{"formula": "W3Se2Te4", "sg": "P3m1", "case": "+0.8% uniaxial strain along [1-100]", "xc": "r²SCAN+rVV10", "mean transverse strain [%]": -0.147}
{"formula": "MgScHf", "sg": "I4mm", "xc": "LDA", "volume [Å³/atom]": 21}
{"formula": "purple plague (AuAl2)", "sg": "Fm-3m", "case": "+1% biaxial strain in the (111) plane", "xc": "LDA", "volume [Å³/atom]": 18, "expt.": "unstrained AuAl2 (Fm-3m): volume = 18.00 Å³/atom (diffraction)"}
{"formula": "Co2HfSi2", "sg": "I4/mmm", "xc": "MVS", "density of states within about 0.2 eV of the Fermi level [states/eV per atom]": 0.550}
{"formula": "CoTe", "sg": "P4/nmm", "xc": "HSE06", "density of states within about 0.2 eV of the Fermi level [states/eV per atom]": 0.725, "mean Fermi velocity [10⁵ m/s]": 4.109}
{"formula": "Ba2CaB6O12", "sg": "R-3", "xc": "r2SCAN", "onset of strong absorption (10 per μm) [eV]": 7.303, "reflectance at 589 nm [%]": 6.581, "refractive index at 589 nm": 1.690, "extinction coefficient at 589 nm": 0.000, "refractive index at 193 nm": 1.994, "extinction coefficient at 193 nm": 0.030}
{"formula": "SrCuBi", "sg": "P4/nmm", "xc": "LDA", "energy of formation [eV/atom]": -0.5}
{"formula": "Fe6InSb", "sg": "P4/mmm", "xc": "PBEsol", "net moment [μB/atom]": 1.7}
{"formula": "Na2HgGeS4", "sg": "I-42m", "xc": "optPBE-vdW", "volume [Å³/atom]": 26}
{"formula": "triclinic Ag2Mo2O7", "xc": "r²SCAN+rVV10", "remark": "doubtful", "mean electron mass [m_e]": 2.38}
{"formula": "Hf6SnSi", "sg": "Pm-3", "case": "on the lattice of Hf6WSi", "xc": "PBEsol", "density of states within about 0.2 eV of the Fermi level [states/eV per atom]": 1.126, "shear modulus (Hill average) [GPa]": 55.41, "Young's modulus (Hill average) [GPa]": 147.1, "elastic constant C11 [GPa]": 275.3, "elastic constant C12 [GPa]": 75.75, "elastic constant C44 [GPa]": 36.56}
{"formula": "VW4S9Te", "sg": "R3m", "xc": "r²SCAN+D3(BJ)", "volume [Å³/atom]": 18}
{"formula": "GeSc2Te4", "sg": "I-4", "case": "on the lattice of GeIn2Te4", "xc": "r2SCAN", "hole mass (harmonic mean over directions) [m_e]": 0.723}
{"formula": "SrCaNi4F12", "sg": "C2/m", "case": "-1% biaxial strain in the (001) plane", "xc": "HSE06", "lattice constant a [Å]": 11.32, "lattice constant b [Å]": 9.014, "lattice constant c [Å]": 5.295, "density [g/cm³]": 4.077, "mean distance to the nearest neighbour [Å]": 2.039, "shortest distance from F to its first shell of neighbours [Å]": 1.984}
{"formula": "TeAsI", "sg": "C2/m", "xc": "vdW-DF3-opt1", "volume [Å³/atom]": 31}
{"formula": "Na2CdPbO4", "sg": "P2/m", "xc": "HSE06", "calculated smallest direct gap [eV]": 1.982}
{"formula": "PbSiO3", "sg": "Pmmn", "xc": "SCAN", "onset of strong absorption (10 per μm) [eV]": 4.275, "reflectance at 589 nm [%]": 13.44, "refractive index at 589 nm": 2.157, "extinction coefficient at 589 nm": 0.000, "refractive index at 193 nm": 2.207, "extinction coefficient at 193 nm": 0.985, "expt.": "PbSiO3 (monoclinic): refractive index = 1.961 (at 589 nm, anisotropic crystal)"}
{"formula": "MgZnO2", "sg": "C2/m", "xc": "PBEsol+D3(BJ)", "remark": "doubtful: it includes the strain energy of another functional's geometry", "energy of formation [eV/atom]": -2.1}
{"formula": "Cs3PSeS2", "sg": "Cc", "xc": "LDA", "remark": "doubtful: it includes the strain energy of another functional's geometry", "energy relative to the Cm order with 67% unlike pairs [meV/atom]": -1.037}
{"formula": "HfVMo2N2", "sg": "Amm2", "xc": "LDA", "remark": "doubtful: it includes the strain energy of another functional's geometry", "energy of formation [eV/atom]": -1.1}
{"formula": "HfZrTi2Mn2Ru2", "sg": "P-4m2", "xc": "PBEsol", "lattice constant a [Å]": 4.373, "lattice constant c [Å]": 6.183, "density [g/cm³]": 9.513, "mean distance to the nearest neighbour [Å]": 2.676}
{"formula": "CsHg2P", "sg": "I4_1/amd", "xc": "PBEsol", "density of states within about 0.2 eV of the Fermi level [states/eV per atom]": 0.693}
{"formula": "CuSiO3", "sg": "Pmma", "case": "-0.8% biaxial strain in the (001) plane", "xc": "r²SCAN+D3(BJ)", "remark": "not the ground state", "net moment [μB/atom]": 0.2}
{"formula": "ZrSi2GeO8", "sg": "Cm", "xc": "r2SCAN", "energy of formation [eV/atom]": -2.6}
{"formula": "MgZnSn2As4", "sg": "C2", "xc": "HSE06", "calculated band gap [eV]": 1.0}
{"formula": "V4WCr3N4", "sg": "Amm2", "xc": "PBEsol", "elastic Debye temperature [K]": 700.4}
{"formula": "Pt3Cu4", "sg": "R3m", "case": "at 3 GPa", "xc": "TPSS", "density of states within about 0.2 eV of the Fermi level [states/eV per atom]": 0.485}
{"formula": "MnGeTe3", "sg": "R-3", "case": "spins alternating (10-10) planes", "xc": "r²SCAN+rVV10", "net moment [μB/atom]": 0.0}
{"formula": "CaPtO3", "sg": "P6_3mc", "xc": "HSE06", "density [g/cm³]": 6.469, "mean distance to the nearest neighbour [Å]": 2.047, "lattice constant a [Å]": 5.523, "lattice constant c [Å]": 5.502, "mean distance from the Pt site to its 6 nearest neighbours [Å]": 2.005}
{"formula": "Mn3Au5", "sg": "Cmmm", "case": "at 6 GPa", "xc": "PBEsol", "volume [Å³/atom]": 15}
{"formula": "Pt3AgCu2Al2", "sg": "Pmmm", "xc": "HSE06", "elastic Debye temperature [K]": 334.9}
{"formula": "C5H8Te3", "sg": "C2/c", "xc": "PET-MAD-S 1.6+D3(BJ) (machine-learned potential)", "volume [Å³/atom]": 16}